Crystal	Space group	System	Theory	Result	lab value
TlHg3Cd3GeAs3Se12	R3	temperature: 300	r2SCAN+rVV10	lattice thermal conductivity along the c axis at 300 K (BTE, r2SCAN) 0.22 W/mK	-
CuAu-ordered AlGaN$_2$	-	temperature: 300, grain: 20	DFT-r2SCAN	lattice thermal conductivity along the c axis at 300 K (BTE, r2SCAN) 118.61 W/mK	-
ThNiSn	F-43m	temperature: 300	DFT-r2SCAN	lattice thermal conductivity along the c axis at 300 K (BTE, r2SCAN) 6.58 W/mK	-
O$_{12}$Rb$_2$Sb$_2$UW	Pmc2$_1$	temperature: 300	DFT-r2SCAN	lattice thermal conductivity along the c axis at 300 K (BTE, r2SCAN) 1.02 W/mK	-
AlAs$_4$Na	Pnma	temperature: 300	r2SCAN+rVV10	lattice thermal conductivity along the c axis at 300 K (BTE, r2SCAN) 0.87 W/mK	-
BBe$_2$N$_4$P	I-4	temperature: 300	DFT-r2SCAN	lattice thermal conductivity along the c axis at 300 K (BTE, r2SCAN) 279.01 W/mK	-
normal spinel Mg2SnO4	Fd-3m	temperature: 300	DFT-r2SCAN	lattice thermal conductivity along the c axis at 300 K (BTE, r2SCAN) 27.66 W/mK; lattice thermal conductivity enhancement on isotopic purification at 300 K (r2SCAN) 4.8 %	-
chalcopyrite magnesium silicon phosphide	-	temperature: 300	r2SCAN+rVV10	lattice thermal conductivity along the c axis at 300 K (BTE, r2SCAN) 24.82 W/mK	-
β-cristobalite silica	I-42d	temperature: 300	DFT-r2SCAN	lattice thermal conductivity along the c axis at 300 K (BTE, r2SCAN) 10.71 W/mK	SiO2 (P3121): thermal conductivity = 10.5 W/(m K) (along c, 295 K, beam-offset frequency-domain thermoreflectance)
Nd$_2$Ti$_2$O$_7$ (neodymium dititanate)	P2$_1$	temperature: 300	DFT-r2SCAN	lattice thermal conductivity along the c axis at 300 K (BTE, r2SCAN) 1.97 W/mK	-
Cd$_5$OS$_4$	I-4m2	-	DFT-r2SCAN	lattice thermal conductivity along the c axis at 300 K (BTE, r2SCAN) 4.33 W/mK	-
La6AgIn3Se14	P3	temperature: 300	DFT-r2SCAN	lattice thermal conductivity along the c axis at 300 K (BTE, r2SCAN) 0.61 W/mK	-